Within PET-OMat-S (machine-learned potential), Ge4Sn (I-4m2) (remark: without LO-TO splitting) is found to have a highest optical phonon frequency at Γ of 262 cm⁻¹.
Within GW (G₀W₀@PBE), GaAl2As2Sb (Cm) is found to have a computed bandgap of 1.45 eV.
YScIn2N4 (Pmmm) (+3% strain along [001], no Poisson relaxation) was studied in PBEsol (remark: without LO-TO splitting), where its highest optical phonon frequency at Γ equals 533 cm⁻¹.
Within MACE-MPA-0+D3(BJ) (machine-learned potential), 2H delafossite copper(I) gallium oxide (under biaxial strain of -0.8% in the (0001) plane) is found to have a cell volume per atom of 11.0 Å^3/atom. In experiments on unstrained CuGaO2 (R-3m), the volume is 11.32 Å³/atom (diffraction).
C15 Laves phase BaPd2 (Fd-3m) (under biaxial strain of +0.8% in the (001) plane) was studied in PET-MAD-S 1.6 (machine-learned potential), where its E_strained − E_unstrained equals 0.232 meV atom⁻¹ and its half-trace of the in-plane stress tensor (compression negative) equals 0.282 GPa.
Within PBEsol, Pt3PdSi2 (Amm2) (under biaxial strain of +1% in the (010) plane) is found to have a cell length a of 7.239 angstrom, a unit-cell parameter b of 11.00 angstrom, a cell parameter along the c axis of 6.495 angstrom, a crystal density of 14.41 g/cm³, an average nearest-neighbour interatomic distance of 2.426 angstrom and a distance from palladium to the closest atom in its first coordination shell of 2.510 angstrom.
Within PW91, Rb4PtPdF12 (R-3m) (at p = 6 GPa) is found to have a cell volume per atom of 15.2 Å^3/atom.
Within SevenNet-l3i5+D3(BJ) (machine-learned potential), MgSn3O4 (Cm) (+2.4% strain along [001], no Poisson relaxation) (remark: doubtful: it relaxed to a cell whose proportions differ from the given one's by over 8%) is found to have an E_strained − E_unstrained of 8.022 meV atom⁻¹ and a uniaxial stress (tension positive) of 1.091 GPa.
A sheet of CaH2O2 (+3% biaxial strain in its plane) was studied in MACE-MPA-0 (machine-learned potential) (remark: without LO-TO splitting), where its highest optical phonon frequency at Γ equals 3806 cm⁻¹.
Within PBEsol, calcite-type vanadium(III) borate (under biaxial strain of -2.4% in the (0001) plane) is found to have a cell length a of 4.487 angstrom, a cell parameter along the c axis of 14.80 angstrom, a crystal density of 4.237 g/cm³, an average nearest-neighbour interatomic distance of 1.498 angstrom, a distance from oxygen to the closest atom in its first coordination shell of 1.375 angstrom and a longest O–X distance (X = first-shell neighbor) of 1.375 angstrom. Experiment gives unstrained VBO3 (R-3c) a = 4.573, c = 14.32 Å (diffraction).
Within PBEsol, AgNiAsCl (R3m) (at p = 5 GPa) is found to have a cell length a of 3.167 angstrom, a cell parameter along the c axis of 22.55 angstrom, a crystal density of 7.042 g/cm³, an average nearest-neighbour interatomic distance of 2.366 angstrom, a distance from arsenic to the closest atom in its first coordination shell of 2.292 angstrom and a longest As–X distance (X = first-shell neighbor) of 2.440 angstrom.
tetragonal calcium dichloride was studied in r2SCAN, where its conduction-band effective mass equals 0.90 mₑ.
Within PET-OMat-S (machine-learned potential), Pb3Zn2S3Se2 (R3m) is found to have a formation enthalpy of -0.47 eV per atom.
Within r2SCAN, L10 iron platinum (P4/mmm) (under biaxial strain of -1.6% in the (001) plane) is found to have an average DOS within approximately ±0.2 eV of the Fermi level of 0.571 states/eV per atom, an average band velocity magnitude at E_F of 5.799 10⁵ m/s, a spin polarization ratio near the Fermi energy of -48.66 %, a largest atomic spin magnetic moment of 3.197 Bohr magnetons, an E_strained − E_unstrained of 8.151 meV atom⁻¹ and a half-trace of the in-plane stress tensor (compression negative) of -6.074 GPa. As measured, FePt (P4/mmm) has an ordered moment of 2.8 μB (for Fe, by neutron diffraction, on a bulk sample).
Within PBE0@PBE, Zn2SSe (P3m1) is found to have a computed bandgap of 3.14 eV.
Mg3PAs (Pmm2) was studied in r2SCAN+D3(BJ), where its conduction-band effective mass equals 0.36 mₑ.
moissanite-6H (carborundum) was studied in PBE, where its cell length a equals 3.100 angstrom, its cell parameter along the c axis equals 15.21 angstrom, its crystal density equals 3.156 g/cm³, its average nearest-neighbour interatomic distance equals 1.898 angstrom, its distance from carbon to the closest atom in its first coordination shell equals 1.897 angstrom and its longest C–X distance (X = first-shell neighbor) equals 1.907 angstrom. Measurements on SiC (P63mc) find a = 3.082, c = 15.118 Å (6H, 298 K) and a density of 3.22 g/cm³ (6H, ceramic, 298 K, hot-pressed SiC-N grade, minor sintering additives, about 0.6 wt% O).
Within r2SCAN, HfMoN2 (P3m1) is found to have a formation enthalpy of -1.00 eV per atom.
SnCN2H5Br3 (Amm2) was studied in PBEsol, where its computed bandgap equals 0.80 eV.
Within PBE+D3, InGa2Al3N6 (Cm) (under biaxial strain of +1.2% in the (010) plane) is found to have a computed bandgap of 1.82 eV.
A sheet of GaSe was studied in revPBE, where its computed minimum direct band gap equals 2.339 eV.
Li2ZrMoO6 (R3) ([11-20]–[0001] shear strain: +3%) was studied in PBE (remark: doubtful: the result may have an error that comes from the set-up or the analysis), where its conduction-band effective mass equals 1.95 mₑ.
Within LAK, MnP-type iron monoarsenide (under biaxial strain of +1.5% in the (100) plane) is found to have a largest atomic spin magnetic moment of 2.010 Bohr magnetons. In experiments on unstrained FeAs (MnP type, Pnma), the ordered moment is 0.5 μB (for Fe, double-helical spin order).
Within r2SCAN+rVV10, Y3BiO4Se2 (Amm2) (under biaxial strain of -1% in the (010) plane) is found to have a m_h* (harmonic average over directions) of 0.649 mₑ, an E_strained − E_unstrained of 2.420 meV atom⁻¹ and a half-trace of the in-plane stress tensor (compression negative) of -1.920 GPa.
TiSiC2 (P3m1) (+1.6% biaxial strain in the (0001) plane, other dimensions held) was studied in PBEsol (remark: doubtful), where its E_strained − E_unstrained equals 7.765 meV atom⁻¹.
Au4N3Cl3 (C2) was studied in PBE (remark: doubtful: the gap is so narrow that the bands may be crossed or inverted), where its computed bandgap equals 0.06 eV.
NbW3S4Se4 (Pm) was studied in PBE+D3(BJ), where its cell volume per atom equals 18.9 Å^3/atom.
Within PBE, NiPd (P-6m2) is found to have a cell volume per atom of 13.4 Å^3/atom.
gallium(III) arsenide (GaAs) (under biaxial strain of -3% in the (001) plane) was studied in bond-order (force field), where its cell volume per atom equals 22.0 Å^3/atom. Measurements on unstrained GaAs (F-43m) find a volume of 22.59 Å³/atom (diffraction).
Within r2SCAN, Cs2LiSbI6 (Fm-3m) (under biaxial strain of -0.75% in the (001) plane) is found to have an E_strained − E_unstrained of 0.421 meV atom⁻¹ and a half-trace of the in-plane stress tensor (compression negative) of -0.213 GPa.
Within PBE, CdMnS2 (P3m1) (remark: not the ground state) is found to have a crystal density of 3.988 g/cm³, an average nearest-neighbour interatomic distance of 2.458 angstrom, a cell length a of 4.096 angstrom, a cell parameter along the c axis of 6.636 angstrom and a mean S-site bond distance (CN = 4) of 2.503 angstrom.
Within r2SCAN+rVV10, 1T-tin(IV) selenide (P-3m1) (at p = 8 GPa) is found to have a cell volume per atom of 22.6 Å^3/atom. In the lab, SnSe2 (P-3m1) at ambient pressure shows a volume of 25.73 Å³/atom (diffraction).